Calculated properties

## rhombohedral Sn2CSi [R3m, rhombohedral], under biaxial strain of -0.5% in the (0001) plane
PBE results
DOS within ~0.2 eV of E_F: 0.214 states/eV per atom
⟨v_F⟩: 3.805 10⁵ m/s
E(ε) − E(0): 0.641 meV atom⁻¹
mean biaxial stress (tension positive): -0.732 GPa

## hexagonal Pt2Zn3 [P63/mmc, hexagonal]
PBE results
DOS within ~0.2 eV of E_F: 0.341 states/eV per atom

## PtAgCuAl [Pmmm], -1% biaxial strain in the (001) plane
SCAN results
DOS within ~0.2 eV of E_F: 0.333 states/eV per atom
⟨v_F⟩: 7.736 10⁵ m/s

## Ag2PdSn [P4/nmm]
r2SCAN results
DOS within ~0.2 eV of E_F: 0.328 states/eV per atom

## rhombohedral Mn3FeSi4 [R3, rhombohedral], shear strain of +4.5% between the [1-100] and [0001] directions
PBEsol results
DOS within ~0.2 eV of E_F: 0.778 states/eV per atom
degree of spin polarisation around E_F: -35.77 %
maximum site-projected spin moment: 0.899 Bohr magnetons
E(ε) − E(0): 9.832 meV atom⁻¹
shear stress τ: 6.312 GPa

## tetragonal BaMnGe [P4/nmm, tetragonal]
r2SCAN results
DOS within ~0.2 eV of E_F: 0.308 states/eV per atom
maximum site-projected spin moment: 3.877 Bohr magnetons
lab value: ordered moment 3.7 μB (for Mn, by neutron diffraction)

## SnCdS2 [P4/mmm]
PBE results
DOS within ~0.2 eV of E_F: 0.172 states/eV per atom
⟨v_F⟩: 7.196 10⁵ m/s
shear modulus (VRH average): 29.55 GPa
modulus of elasticity (Hill average): 76.15 GPa
elastic stiffness constant C11: 97.09 GPa
elastic stiffness constant C12: 53.01 GPa

## δ-NbN
PBE results
DOS within ~0.2 eV of E_F: 0.498 states/eV per atom
shear modulus (VRH average): 128.9 GPa
modulus of elasticity (Hill average): 339.8 GPa
elastic stiffness constant C11: 658.0 GPa
elastic stiffness constant C12: 138.0 GPa
elastic stiffness constant C44: 77.25 GPa
lab value: shear modulus 165 GPa (Voigt average of elastic constants measured by neutron scattering), Young's modulus 400 GPa (sound velocity), C11 608 GPa (295 K, neutron scattering), C12 134 GPa (295 K, neutron scattering), C44 117 GPa (295 K, neutron scattering)

## monoclinic ordered Si2.5Ge0.5C2 [Cm, monoclinic]
PBE results
DOS within ~0.2 eV of E_F: 0.117 states/eV per atom

## alpha-SnO [P4/nmm, tetragonal], under uniaxial strain of +0.8% in the [001] direction
PBE+D3(BJ) results
DOS within ~0.2 eV of E_F: 0.033 states/eV per atom
E(ε) − E(0): 0.005 meV atom⁻¹
tension-positive uniaxial stress: 0.302 GPa

## orthorhombic ZrNbMo2Si4 [Pmmm, orthorhombic]
PBEsol results
DOS within ~0.2 eV of E_F: 0.569 states/eV per atom

## TiMoSeTe3 [P3m1], -3% uniaxial strain along [11-20]
vdW-DF-cx results
remark: doubtful
DOS within ~0.2 eV of E_F: 0.326 states/eV per atom

## tetragonal LaRu2As2 [I4/mmm, tetragonal]
PBEsol results
DOS within ~0.2 eV of E_F: 0.516 states/eV per atom

## Heusler MnCo2Si [Fm-3m, cubic]
PBE results
DOS within ~0.2 eV of E_F: 0.318 states/eV per atom
⟨v_F⟩: 4.982 10⁵ m/s
degree of spin polarisation around E_F: 99.86 %
maximum site-projected spin moment: 2.903 Bohr magnetons
lab value: ordered moment 3.6 μB (L21, for Mn)

## hexagonal WZrSe4 [P-6m2, hexagonal], same cell size and shape as WMoSe4
LDA results
DOS within ~0.2 eV of E_F: 0.376 states/eV per atom

## tetragonal TaMoCo6 [P4/mmm, tetragonal]
LDA results
DOS within ~0.2 eV of E_F: 0.948 states/eV per atom
maximum site-projected spin moment: 0.000 Bohr magnetons